1. CdAs (space group Pbca, #61), +1.6% isotropic strain within the (001) plane: PBEsol lattice constant a 6.056 Å, lattice constant b 7.944 Å, lattice constant c 7.904 Å, density 6.544 g/cm³, mean distance to the nearest neighbour 2.556 Å, shortest distance from Cd to its first shell of neighbours 2.647 Å; vs expt.: CdAs (Pbca): a = 5.993, b = 7.819, c = 8.011 Å (powder, X-ray diffraction, on the paper's own axes); unstrained CdAs (orthorhombic, Pbca): density = 6.63 g/cm³
2. β-Ge3N4, +1.2% isotropic strain within the (0001) plane: PBEsol electron effective mass 0.23 electron masses
3. Pb2Ga2Te5 (space group Cm, #8): PBE volume 35.7 Å³ per atom
4. HfZrTiN3 (space group P-6m2, #187), +1% isotropic strain within the (0001) plane: PBE strain normal to the (0001) plane -0.372 %
5. RbCdF3 (space group Pm-3m, #221), -0.75% isotropic strain within the (110) plane: HSE06@PBE calculated smallest direct gap 6.633 eV
6. CaAg2CrF7 (space group Ima2, #46): r2SCAN magnetic moment 0.27 μB per atom
7. ferroelectric LiTaO3 (space group R3c), -1.2% biaxial strain in the (0001) plane: SevenNet-l3i5+D3(BJ) (machine-learned potential) volume 10.5 Å³ per atom; vs expt.: unstrained LiTaO3 (R3c): volume = 10.57 Å³/atom (293 K, diffraction)
8. Nb3Mo2CN4 (space group Amm2): SevenNet-0 (machine-learned potential) lowest optical phonon at the zone centre (negative if imaginary) 81.66 cm⁻¹
9. BiFeS3 (space group R3m, #160): PBEsol density 6.061 g/cm³, mean distance to the nearest neighbour 2.324 Å, lattice constant a 6.481 Å, lattice constant c 8.155 Å, mean distance from the S site to its 2 nearest neighbours 2.324 Å
10. rock-salt YN (space group Fm-3m): SCAN volume 14.6 Å³ per atom; vs expt.: volume = 14.65 Å³/atom (diffraction)
11. ordered Sc0.8In0.2N (space group R-3m, #166), under +3.38% shear between [0001] and [1-100]: PBEsol electron effective mass 0.39 electron masses
12. AlN, under +0.75% shear between [0001] and [1-100]: MEAM (force field) energy relative to the unstrained cell 0.127 meV/atom, shear stress 0.519 GPa
13. NiCu (space group Pm-3m, #221): BLYP (remark: doubtful) magnetic moment 0.09 μB per atom
14. Pb4Zr2Sb2O13 (space group Imm2, #44), at p = 3 GPa: r2SCAN lattice constant a 7.499 Å, lattice constant b 7.522 Å, lattice constant c 10.62 Å, density 8.106 g/cm³, mean distance to the nearest neighbour 2.068 Å, shortest distance from Zr to its first shell of neighbours 2.051 Å
15. Ga2In2AsSb3 (space group Pm, #6): MACE-MPA-0 (machine-learned potential) elastic Debye temperature 210.8 K
16. CaSnSe2Te, two-dimensional crystal: rev-vdW-DF2 mean distance to the nearest neighbour 2.837 Å, height between the outermost atoms 7.117 Å, lattice constant a 4.135 Å, mean distance from the Ca site to its 3 nearest neighbours 2.758 Å